Calculated properties

GaAgTeS (Cc) by HSE06, with r2SCAN's spin-orbit correction -> theoretical energy gap of the cell's light-absorbing material 1.58 eV
Ga₄GeS₄ (Pa3̄) by HSE06, with r2SCAN's spin-orbit correction -> theoretical energy gap of the cell's light-absorbing material 2.83 eV
ordered Mg₀.₅Cd₀.₅Te (P4̄m2) by HSE06, with r2SCAN's spin-orbit correction -> theoretical energy gap of the cell's light-absorbing material 2.06 eV
ordered Ga₀.₇₅Al₀.₂₅N (Pm) by HSE06, with r2SCAN's spin-orbit correction -> theoretical energy gap of the cell's light-absorbing material 3.72 eV; vs expt.: Ga0.75Al0.25N (alloy, P63mc): band gap 3.95 eV (film, 106 nm, 300 K, spectroscopic ellipsometry)
GeP₂S₆ (R3), light: sun, lifetime: 1, gap: G0W0, bands: semilocal by G0W0 from r2SCAN, with r2SCAN's spin-orbit correction -> theoretical energy gap of the cell's light-absorbing material 1.97 eV
Zn₂CuCa₂P₃ (P6₃/mmc) by HSE06, without spin-orbit coupling -> theoretical energy gap of the cell's light-absorbing material 0.87 eV
orthorhombic germanium monosulfide (Pnma), light: sun, lifetime: 1, gap: HSE06, bands: semilocal by HSE06, with r2SCAN's spin-orbit correction -> theoretical energy gap of the cell's light-absorbing material 1.65 eV; vs expt.: band gap 1.69 eV (orthorhombic layered, 80 K, optical absorption)
SnTi₂O₆ (P4₂/mnm), light: sun, lifetime: 1, gap: HSE06, bands: semilocal by HSE06, with r2SCAN's spin-orbit correction -> theoretical energy gap of the cell's light-absorbing material 3.28 eV
half-Heusler TiPtSn (F-43m), light: 638, lifetime: 1, gap: G0W0, bands: semilocal by G0W0 from r2SCAN, with r2SCAN's spin-orbit correction -> theoretical energy gap of the cell's light-absorbing material 0.87 eV
CdCu₂GeTe₂S₂ (C2) by HSE06, with r2SCAN's spin-orbit correction -> theoretical energy gap of the cell's light-absorbing material 1.07 eV
In₂Bi₃Se₇I (Pnma) by HSE06, with r2SCAN's spin-orbit correction -> theoretical energy gap of the cell's light-absorbing material 1.41 eV
B3 aluminum phosphide by HSE06, without spin-orbit coupling -> theoretical energy gap of the cell's light-absorbing material 2.29 eV; vs expt.: band gap 2.5 eV (sphalerite, 298 K)
In₃YSe₆ (R3) by HSE06, with r2SCAN's spin-orbit correction -> theoretical energy gap of the cell's light-absorbing material 1.00 eV
LaSiTe₃ (P2₁/c) by HSE06, with r2SCAN's spin-orbit correction -> theoretical energy gap of the cell's light-absorbing material 1.83 eV
SnPbCa₂Te₄ (R3̄m), light: 520, lifetime: 1, gap: HSE06, bands: semilocal by HSE06, with r2SCAN's spin-orbit correction -> theoretical energy gap of the cell's light-absorbing material 1.09 eV
AlYTe₃ (Cmc2₁) by HSE06, with r2SCAN's spin-orbit correction -> theoretical energy gap of the cell's light-absorbing material 1.39 eV